Task: estimate the r²SCAN result for niobium oxide phosphate (No. 129).
Answer: E_form -2.69 eV per atom

Q: What does r²SCAN give for BeP (No. 139)?
A: The E_form is -0.27 eV per atom.

Task: estimate the r2SCAN+D4 result for La2GeI2 (P-3m1).
Answer: E_form -1.50 eV per atom

Task: estimate the r²SCAN result for AcAlCaO4 (No. 107).
Answer: E_form -3.44 eV per atom

Q: What does r²SCAN give for CuTeTl (No. 198)?
A: The E_form is -0.17 eV per atom.

Task: estimate the r2SCAN+rVV10 result for HgS5Sn2 (No. 11).
Answer: E_form -0.34 eV per atom

Task: estimate the HSE06 result for Hf2N3Na (No. 139).
Answer: E_form -1.43 eV per atom

Task: estimate the r²SCAN result for Mo3S10Ti2 (No. 8).
Answer: E_form -1.05 eV per atom

Q: What does r²SCAN give for CuF6Ga (No. 148)?
A: The E_form is -2.26 eV per atom.

Q: What does r²SCAN give for AuO2Sc (No. 194)?
A: The E_form is -2.43 eV per atom.

Task: estimate the r²SCAN result for Cu3HPd (No. 221).
Answer: E_form 0.03 eV per atom

Task: estimate the r2SCAN+rVV10 result for Ag2I2TeZn (No. 31).
Answer: E_form -0.34 eV per atom

Q: What does r²SCAN give for CaPd (No. 63)?
A: The E_form is -0.67 eV per atom.

Task: estimate the r2SCAN+rVV10 result for Cl2K4S (No. 166).
Answer: E_form -1.77 eV per atom

Q: What does r2SCAN+rVV10 give for Se4SiZr (No. 36)?
A: The E_form is -0.92 eV per atom.

Q: What does r2SCAN+D4 give for BiGa4AsTe4 (P3m1)?
A: The E_form is -0.32 eV per atom.

Q: What does r2SCAN+rVV10 give for CsPtBr3 (C2/m)?
A: The E_form is -0.99 eV per atom.

Q: What does r²SCAN give for AlC2GeV4 (No. 187)?
A: The E_form is -0.56 eV per atom.

Q: What does r²SCAN give for NPbSr3 (No. 62)?
A: The E_form is -0.76 eV per atom.

Q: What does r2SCAN+rVV10 give for CsInGeTe4 (C2)?
A: The E_form is -0.53 eV per atom.

Task: estimate the r²SCAN result for SrCa3Pt (Amm2).
Answer: E_form -0.47 eV per atom

Task: estimate the r²SCAN result for Rb2BiH (Pnma).
Answer: E_form -0.35 eV per atom

Q: What does r2SCAN+rVV10 give for LiSbSr (No. 187)?
A: The E_form is -1.03 eV per atom.

Q: What does r2SCAN+rVV10 give for strontium diiodide (No. 62)?
A: The E_form is -1.92 eV per atom.
Experiment gives SrI2 (Pbca) a formation enthalpy of -562 kJ/mol (quoted from a thermochemical compilation).